Simulation summary

DFT (r2SCAN) gives NbVO5 (P4/nmm) (under 3 GPa) a calculated smallest direct gap of 2.110 eV.

When SbSBr (Pnma) at ambient pressure is measured, the band gap is 2.22 eV. HSE06+D3 predicts that antimony sulfobromide (C2/m) (under 4 GPa) has a calculated smallest direct gap of 2.146 eV.

WC predicts that Na3H2F (P-3m1) has a calculated smallest direct gap of 4.682 eV.

DD-RSH-CAM predicts that Rb4ClBr3 (Pm-3m) has a calculated smallest direct gap of 7.879 eV.

Experiment gives ZnSiP2 (I-42d) a smallest direct gap of 2.98 eV (chalcopyrite, A transition, pseudodirect material). MN15 predicts that chalcopyrite ZnSiP2 (I-42d) has a calculated smallest direct gap of 3.222 eV.

GLLB-SC gives B3N2P (Imm2) (-0.5% (100) biaxial strain) a calculated smallest direct gap of 1.308 eV.

hybrid DFT (HSE06) predicts that Na3ReO4 (I-42m) has a calculated smallest direct gap of 3.183 eV.

Measurements on BP (F-43m) find a smallest direct gap of 4.25 eV (film, photo- and electroreflectance). GFN1-xTB (tight binding) predicts that zinc-blende boron phosphide (F-43m) (-3% (110) biaxial strain) has a calculated smallest direct gap of 2.697 eV.

HSEsol gives MgCdSn2P2As2 (P1) a calculated smallest direct gap of 1.259 eV.

hybrid DFT (HSE06) predicts that CsRbSe2 (Pmc2_1) (keeping the CsRbTe2 lattice) has a calculated smallest direct gap of 2.293 eV.

QSGW gives Sn3Si5 (I-42m) a calculated smallest direct gap of 1.113 eV.

DFT (LDA) predicts that Li4SrSb2 (R-3m) ([1-100]–[0001] shear strain: +3%) has a calculated smallest direct gap of 1.383 eV.